First-principles data

Calculations on V<sub>N</sub><sup>×</sup> (next to 3 In and 3 Sc) in GaInScN<sub>3</sub> [P3m1, No. 156] (24-atom supercell, referenced to the pure elements) with PET-OMat-S (machine-learned potential) yield an E<sub>f</sub> of 2.23 eV. Calculations on a (100) slab of stishovite (SiO<sub>2</sub>) (film 12.7 angstroms in thickness) with DFT-PBEsol (remark: doubtful: it includes the strain energy of another functional's geometry) yield a specific surface energy of 1.29 J/m². As measured, SiO2 (amorphous) has a mean surface energy of 0.259 J/m² (296 K, heat of solution). With MACE-MPA-0 (machine-learned potential), we obtain for Ni<sub>2</sub>Pd<sub>4</sub>Si<sub>3</sub> [Amm2, No. 38] a volume per atom of 13.3 Å3/atom. With PET-OMAD-S+D3(BJ) (machine-learned potential), we obtain for GaAl<sub>7</sub>Te<sub>3</sub>Se<sub>3</sub>S<sub>2</sub> [Pm, No. 6] a compression modulus of 34 GPa. With DFT-PBE, we obtain for a (111)-oriented C surface [Fd-3m, No. 227] (film thickness: 10.3 Å, termination: H) an ionization potential (IP) of 3.59 eV. Calculations on In<sub>2</sub>PAs [R3m, No. 160] with DFT-PBE yield a unit-cell parameter a of 4.296 Å and a length of lattice vector c of 42.08 Å. Calculations on full-Heusler Ru<sub>2</sub>AlTi with DFT-PBEsol yield a volume per atom of 13.7 Å3/atom. Calculations on a freestanding sheet of InSbSeTe<sub>2</sub> [R3m, No. 160] (layer count 3) with DFT (LDA) (remark: doubtful) yield an ionization potential (IP) of 5.19 eV. Calculations on a freestanding sheet of InI [Cmcm, No. 63] (layer number N = 1) with rev-vdW-DF2 yield an electron affinity (EA) of 2.76 eV. With DFT-PBEsol, we obtain for a (100)-oriented Zn<sub>3</sub>S<sub>2</sub>Se surface [Imm2, No. 44] (film 3.8 angstroms in thickness) an ionization potential (IP) of 6.05 eV. Calculations on V<sub>O</sub><sup>×</sup> in 3R-InAgO<sub>2</sub> (28-atom supercell, referenced to the pure elements) with DFT-PBE yield an E<sub>f</sub> of 2.87 eV. With DFT-PBEsol, we obtain for NiCo<sub>2</sub>Rh<sub>3</sub> [R32, No. 155] a calculated density of 10.95 g cm⁻³, a mean nearest-neighbour distance of 2.555 Å, a unit-cell parameter a of 4.538 Å, a length of lattice vector c of 12.38 Å, a mean bond length at the Co site for 12-fold coordination of 2.589 Å and a mean bond length at the Ni site for 12-fold coordination of 2.589 Å. With GFN1-xTB (tight binding), we obtain for V<sub>Si</sub><sup>×</sup> (site 5 of 6) in Si<sub>2</sub>CGe [P3m1, No. 156] (supercell size: 36 atoms) a N(E) within ~0.4 eV of E<sub>F</sub> of 0.269 states/eV per atom. With DFT (LDA), we obtain for SnSb<sub>2</sub>Te<sub>4</sub> [R-3m, No. 166] a calculated energy separation between the highest filled and lowest empty states of 0.096 eV. Calculations on the (110) surface of Cs2NaFeF6 [Fm-3m] (12.3 Å film) with LDA+U (remark: doubtful: it includes the strain energy of another functional's geometry) yield a specific surface energy of 0.57 J/m². Calculations on a freestanding sheet of W<sub>2</sub>Se<sub>3</sub>Te [C2/m, No. 12] (layer count 2) with LAK yield a calculated minimum direct band gap of 1.471 eV. With DFT-PBEsol, we obtain for a (11-20)-oriented NbSi<sub>2</sub>C<sub>3</sub> surface [P3m1, No. 156] (film 4.7 angstroms in thickness) a mean nearest-neighbour distance of 1.860 Å, a geometric slab thickness excluding atomic radii of 3.291 Å and a shortest interatomic distance d<sub>min</sub> of 1.802 Å. Calculations on Cu<sub>Zr</sub> in ZrHfO<sub>4</sub> [P-4m2, No. 115] (substitution level 1/4) with SevenNet-0 (machine-learned potential) yield a substitution energy of 10.77 eV. With DFT-PBEsol, we obtain for the (010) surface of TaNbAsP [Imm2] (5.1 Å film) (remark: doubtful: it includes the strain energy of another functional's geometry) a specific surface energy of 2.89 J/m². Calculations on Al<sub>2</sub>GaInSe<sub>6</sub> [R3, No. 146] with DFT-PBEsol (remark: doubtful: the gap is so narrow that the bands may be inverted) yield a m<sub>e</sub>* of 0.05 mₑ. With DFT-PBEsol, we obtain for B1 LaSb a unit-cell parameter a of 6.452 Å. Measurements on it find a = 6.47 Å (rock-salt). With DFT-PBE, we obtain for a (010)-oriented NiFe<sub>5</sub> surface [Cmmm, No. 65] (film 5.9 angstroms in thickness) a N(E) within ~0.2 eV of E<sub>F</sub> of 0.897 states/eV per atom, a spin polarization around the Fermi energy of -45.07 % and a largest local magnetic moment (spin contribution) of 2.829 μ_B. Calculations on PbSiGe2 [P-4m2] with r2SCAN+rVV10 yield a N(E) within ~0.4 eV of E<sub>F</sub> of 0.105 states/eV per atom. Calculations on a (11-20)-oriented SnMgAs<sub>2</sub> surface [R3m, No. 160] (film 8.7 angstroms in thickness) with DFT-PBE yield an electron affinity (EA) of 4.52 eV. With DFT (r2SCAN), we obtain for a (110)-oriented Zn<sub>3</sub>SO<sub>2</sub> surface [Cmc2<sub>1</sub>, No. 36] (film 10.2 angstroms in thickness) an electron affinity (EA) of 4.41 eV. Calculations on a sheet of BVCGe [R3m] (1 layer) with DFT (LDA) (remark: doubtful) yield a WF of 6.44 eV. Calculations on cubic perovskite AlYO<sub>3</sub> [Pm-3m, No. 221] with MACE-MPA-0 (machine-learned potential) yield a volume per atom of 10.2 Å3/atom. Measurements on AlYO3 (P63/mmc) find a volume of 12.34 Å³/atom (diffraction). Calculations on a (010)-oriented Zn<sub>2</sub>Cd<sub>3</sub>S<sub>2</sub>Se<sub>3</sub> surface [Cm, No. 8] (film 4.2 angstroms in thickness) with DFT-PBEsol yield an electron affinity (EA) of 3.60 eV. With PBE+D3(BJ), we obtain for a freestanding sheet of Sb<sub>2</sub>SeTe<sub>2</sub> [R3m, No. 160] (layer count 2) (remark: doubtful) an ionization potential (IP) of 5.26 eV. With PBEsol+D3(BJ), we obtain for a (110)-oriented rocksalt MgS surface (film 9.2 angstroms in thickness) a calculated minimum direct band gap of 1.364 eV. With hybrid DFT (HSE06), we obtain for GaIn<sub>3</sub>P<sub>4</sub> [Amm2, No. 38] a calculated band gap of 1.44 eV. Experiment gives In0.75Ga0.25P (P63mc) a band gap of 1.6 eV (nanostructure, 10 K, photoluminescence assigned to band-to-band emission). With DFT-PBEsol, we obtain for a (100)-oriented CrLi<sub>2</sub>F<sub>6</sub> surface [P4<sub>2</sub>/mnm, No. 136] (film 4.6 angstroms in thickness) a magnetic moment per atom of 0.22 μB/atom.